Task: estimate the GGA-PBEsol result for CsYS2O8 in P-3m1 (remark: without LO-TO splitting).
Answer: top optical phonon 1260 cm-1

Q: What does PET-OMAD-S (machine-learned potential) give for CaF₂ in #225 (initial structure: fluorite) (remark: without LO-TO splitting)?
A: The top optical phonon is 317 cm-1.
In the lab, it shows a highest zone-centre phonon of 323 cm⁻¹ (fluorite, single crystal, 300 K, Raman spectroscopy).

Q: What does PET-OMat-S (machine-learned potential) give for La5YAu4Ag2 in I4mm (remark: without LO-TO splitting)?
A: The top optical phonon is 120 cm-1.

Q: What does r²SCAN give for AsGeSbZn in #9 (remark: without LO-TO splitting)?
A: The top optical phonon is 256 cm-1.